When rhombohedral CrF3(10-10) surface [R-3c, #167] (5.7 Å film) is calculated with r²SCAN, the largest single-site spin moment (m_max) is 2.229 μB.
When a two-dimensional structure of CrCl3 is calculated with SCAN, the largest single-site spin moment (m_max) is 2.711 μB.
When a two-dimensional structure of GeCrTe3 is calculated with LDA, the largest single-site spin moment (m_max) is 2.725 μB.
We ran r²SCAN on O3-FeNaO2(11-20) surface (4.6 Å film) (remark: not the ground state) and found that its largest single-site spin moment (m_max) is 3.393 μB.
When cubic perovskite KMnF3 [Pm-3m] is calculated with PBE, the largest single-site spin moment (m_max) is 4.476 μB. Experiment gives it an ordered moment of 5 μB (perovskite, for Mn).
We ran PBEsol on orthorhombic CdGdCsTe3 [Cmcm, #63] and found that its largest single-site spin moment (m_max) is 6.907 μB.
We ran HSE06 on orthorhombic VZrHf2N4 [Cmmm, #65] and found that its largest single-site spin moment (m_max) is 1.819 μB.
When rhombohedral CrCuS2(11-20) surface [R3m, #160] (5.3 Å film) is calculated with PBE, the largest single-site spin moment (m_max) is 2.880 μB.
We ran PBE on YCo2Au2As2 [Pm] (remark: doubtful) and found that its largest single-site spin moment (m_max) is 0.278 μB.
We ran r²SCAN on monoclinic FeKTe2 [C2/c, #15] (under +3% of biaxial strain in the (010) plane) and found that its largest single-site spin moment (m_max) is 3.341 μB.
We ran LDA on a two-dimensional structure of rhombohedral FeTiI6 [R3, #146] (1 layer) and found that its largest single-site spin moment (m_max) is 3.361 μB.
When orthorhombic VOCl [Pmmn, #59] is calculated with r2SCAN+rVV10, the largest single-site spin moment (m_max) is 1.869 μB. Experimentally, VOCl (Pmmn) has an ordered moment of 1.3 μB (for V, roughly, at 2 K, by neutron diffraction, on a powder).
When rutile MnF2 is calculated with PBEsol, the largest single-site spin moment (m_max) is 4.517 μB. When MnF2 (P42/mnm) is measured, the ordered moment is 5 μB (rutile, for Mn).
We ran TPSS on tetragonal MnLi2F6 [P42/mnm, #136] and found that its largest single-site spin moment (m_max) is 2.667 μB.
When the Nb_Hf defect in tetragonal HfGeO4 [I41/a, #88] (1 in 4) is calculated with PBE (remark: doubtful), the largest single-site spin moment (m_max) is 0.754 μB.
When antifluorite K2ReCl6 [Fm-3m] is calculated with RPBE (remark: not the ground state), the largest single-site spin moment (m_max) is 2.220 μB. As measured, it has an ordered moment of 2.6 μB (for Re, neutron diffraction).
We ran PBEsol on the N_O defect in 2H delafossite GaCuO2 (1 in 16) and found that its largest single-site spin moment (m_max) is 0.133 μB.
We ran PBE on the Ga_Si defect in low cristobalite (SiO2) (25% Ga) and found that its largest single-site spin moment (m_max) is 0.151 μB.
We ran r²SCAN on the V_Cs^{0} defect in cubic AlAgCs2Cl6 [Fm-3m, #225] (40-atom cell) and found that its largest single-site spin moment (m_max) is 0.118 μB.
We ran LDA on rhombohedral NiBrI [R3m, #160] and found that its largest single-site spin moment (m_max) is 1.203 μB.
When the Al_Ge defect (site 1 of 2) in tetragonal ZrHfGe2O8 [I-4m2, #119] (1 in 6) is calculated with LAK, the largest single-site spin moment (m_max) is 0.156 μB.
We ran PBE on the (110) surface of FePd3 [Pmmm] (8.9 Å film) (remark: doubtful: differences from other cells or methods may come from unequal k-meshes, smearings or other settings) and found that its largest single-site spin moment (m_max) is 3.282 μB.
We ran LDA on monoclinic NiPO3 [C2/m, #12] (remark: not the ground state) and found that its largest single-site spin moment (m_max) is 1.506 μB.
We ran PBEsol on trigonal Cu2NiCo2 [P3m1, #156] and found that its largest single-site spin moment (m_max) is 1.616 μB.